DFT results

r²SCAN gives Ba3Fe2Sc2GePO5 (I4mm, #107) a magnetic moment per atom of 0.0 Bohr magnetons per atom.
r2SCAN+rVV10 predicts that the gallium selenide Ga3Se4 (P-3m1, #164) has a magnetic moment per atom of 0.0 Bohr magnetons per atom.
AMSET (on r2SCAN's bands) gives Zn8Se7S (P-42m) a μ_e in the photovoltaic cell of 461.4 cm2/V·s and a μ_p in the cell of 37.3 cm2/V·s.
r²SCAN gives the molybdenum nitride Mo2N (Pmmn, #59) a magnetic moment per atom of 0.0 Bohr magnetons per atom.
r²SCAN predicts that DyPtAu intermetallic (I4mm, #107) has an E_form of -1.0 eV/atom.
r²SCAN predicts that the yttrium germanide Y7Ge (C2/m, #12) has a largest local moment of 0.34 μB, a saturation magnetization of 0.00 T and an abs(P(E_F)) of 0.00 %.
r2SCAN+U predicts that Li2Zn6MnFeO8(CO3)2 (P1) (remark: the magnetic order is undecided) has a largest local moment of 3.77 μB, a saturation magnetization of 0.04 T and an energy advantage of parallel spin alignment over the best alternative arrangement of -195 meV per magnetic atom.
r2SCAN+U predicts that LiFe(SO4)F (C2/c) has an E_form of -2.0 eV/atom.
r2SCANh predicts that Be19B2C9 (R3m) has a V/N of 7 Å3/atom.
r²SCAN gives Sr3SnO4 (Cmc21) a V/N of 17 Å3/atom.
r2SCAN+U gives the potassium iron fluoride KFeF4 (Pnma, #62) a magnetic moment per atom of 0.0 Bohr magnetons per atom.
r²SCAN gives the rhodium ruthenium oxide RhRu2O6 (Pnnm, #58) a largest local moment of 0.54 μB, a saturation magnetization of 0.00 T, an abs(P(E_F)) of 0.00 % and an energy advantage of parallel spin alignment over the best alternative arrangement of -13 meV per magnetic atom.
HSE06 with spin-orbit coupling predicts that PoTeSe (Cmc2_1, #36) has a difference between the direct and fundamental band gaps (HSE06+SOC) of 0.25 eV, a SOC-induced band gap narrowing (HSE06) of 0.40 eV and a HSE06 band gap without SOC of 0.72 eV.
r²SCAN gives the zinc hafnium fluoride ZnHfF6 (I4/m, #87) (spin-unpolarized) a V/N of 16 Å3/atom.
r2SCAN+U predicts that BaPbGa2O5 (Imma) (no spin) has a volumetric mass density of 7.87 g/cc.
HSE predicts that the strontium manganese oxide SrMn3O4 (P-43m, #215) has an E_form of -2.0 eV/atom.
r²SCAN gives V5MnNi2 (P-4m2) an E_form of -0.2 eV/atom.
r²SCAN predicts that a (11-22) slab of strontium ruthenium oxide SrRu2O6 (P-31m, #162) has a specific surface energy of 0.9 J/m^2.
r2SCAN+U gives AlVO2(BO3) (Cc, #9) a volumetric mass density of 4.02 g/cc and an E_compound − E_competing phases of 36 meV per atom.
r2SCAN+rVV10 predicts that the calcium zirconium selenide CaZrSe3 (Cmcm, #63) has a magnetic moment per atom of 0.0 Bohr magnetons per atom.
r²SCAN predicts that the bismuth indium oxide BiInO3 (R3c, #161) has a bulk modulus of 88 GPa.
r2SCAN+rVV10 gives FeHfNS2 (P-1) a volumetric mass density of 6.60 g/cc, an E_compound − E_competing phases of 79 meV per atom and an E_coh of 5.74 eV/atom.
r²SCAN gives Al2SiO5 (Pbam, #55) a V/N of 10 Å3/atom. As measured, Al2SiO5 (P-1) has a volume of 9.17 Å³/atom (298 K, diffraction).
r²SCAN predicts that ThIr3B2 (P6/mmm) (remark: the magnetic order is undecided) has a magnetic moment per atom of 0.0 Bohr magnetons per atom.